Simulation summary

[r2SCAN] Ruddlesden-Popper Sr2TiO4 (No. 139), Ru_{Ti} center, 1 in every 5 substituted: lattice constant a = 3.908 Å, c-axis lattice parameter = 12.56 Å, average distance from the dopant site to its 6 nearest neighbors = 1.982 Å, per-atom volume change ΔV/V0 = 0.327 %
[r2SCAN] MgCdZn2Se4 (Cm), Sb substituting for Se (next to 1 Cd, 1 Mg and 2 Zn), 1 in 16: lattice constant a = 13.63 Å, cell parameter along the b axis = 4.163 Å, c-axis lattice parameter = 7.267 Å, average distance from the dopant site to its 4 nearest neighbors = 2.701 Å, per-atom volume change ΔV/V0 = 1.648 %
[r2SCAN] Ba2Au (I4/mcm): lattice constant a = 7.970 Å, c-axis lattice parameter = 7.761 Å, volumetric mass density = 6.354 g/cm³, average nearest-neighbour interatomic distance = 3.464 Å, minimum interatomic distance = 3.464 Å
[PBEsol] Co1 Hf1 In1 Pd1 (No. 216), Ni_{Pd} center, 1 in every 8 substituted: lattice constant a = 6.320 Å, average distance from the dopant site to its 8 nearest neighbors = 2.680 Å, per-atom volume change ΔV/V0 = -0.912 %
[r2SCAN] AuCu2SbS4 (Fmm2): lattice constant a = 7.813 Å, cell parameter along the b axis = 7.817 Å, c-axis lattice parameter = 10.81 Å, volumetric mass density = 5.774 g/cm³, average nearest-neighbour interatomic distance = 2.337 Å, average distance from Au to its 4 nearest neighbors = 2.492 Å
[PBEsol] Al4 Li3 Mg1 (No. 115): lattice constant a = 4.541 Å, c-axis lattice parameter = 6.470 Å
[r2SCAN] L21 NbRu2Al: lattice constant a = 6.156 Å; vs lab value: a = 6.15 Å (295 K, powder X-ray diffraction)
[r2SCAN] As2 Cu1 Ga3 Se2 (No. 115), S_{As} center, 1 in every 8 substituted: lattice constant a = 3.994 Å, c-axis lattice parameter = 11.23 Å, average distance from the dopant site to its 4 nearest neighbors = 2.471 Å, per-atom volume change ΔV/V0 = 0.445 %
[r2SCAN+rVV10] N2 O2 Pt1 (No. 166), Ag_{Pt} center, 1 in every 7 substituted: lattice constant a = 3.149 Å, average distance from the dopant site to its 6 nearest neighbors = 2.170 Å, per-atom volume change ΔV/V0 = 1.370 %
[r2SCAN] Al1 Ba1 Zn2 (No. 160): lattice constant a = 4.362 Å, c-axis lattice parameter = 18.38 Å
[r2SCAN] Mn5Si3 (P63/mcm), Sn substituting for Si, 1 in 12: lattice constant a = 7.033 Å, c-axis lattice parameter = 4.873 Å, average distance from the dopant site to its 11 nearest neighbors = 2.674 Å, per-atom volume change ΔV/V0 = 19.54 %
[r2SCAN] Al1 Mo1 N1 Ti1 (No. 186), Sb_{Mo} center, 1 in every 8 substituted: lattice constant a = 2.998 Å, c-axis lattice parameter = 13.75 Å, average distance from the dopant site to its 3 nearest neighbors = 2.618 Å, per-atom volume change ΔV/V0 = 3.417 %
[r2SCAN] ordered Hf0.5Zr0.5Sb0.5As0.5 (No. 186), Ta_{Zr} center, 1 in every 8 substituted: lattice constant a = 3.916 Å, c-axis lattice parameter = 13.16 Å, average distance from the dopant site to its 6 nearest neighbors = 2.772 Å, per-atom volume change ΔV/V0 = -0.850 %
[r2SCAN] Pd2 Sn3 (No. 194): lattice constant a = 4.352 Å, c-axis lattice parameter = 13.11 Å
[r2SCAN+D3(BJ)] ordered Hf0.5Zr0.5S0.75Se1.25 (No. 6), Ti_{Zr} center (next to 1 S and 5 Se), 1 in every 4 substituted: lattice constant a = 6.400 Å, cell parameter along the b axis = 3.696 Å, c-axis lattice parameter = 12.12 Å, average distance from the dopant site to its 6 nearest neighbors = 2.560 Å, per-atom volume change ΔV/V0 = -1.836 %
[r2SCAN] Al2 Hf1 Ir1 (No. 63), Ru_{Ir} center, 1 in every 8 substituted: lattice constant a = 4.136 Å, cell parameter along the b axis = 9.575 Å, c-axis lattice parameter = 6.778 Å, average distance from the dopant site to its 9 nearest neighbors = 2.633 Å, per-atom volume change ΔV/V0 = 0.011 %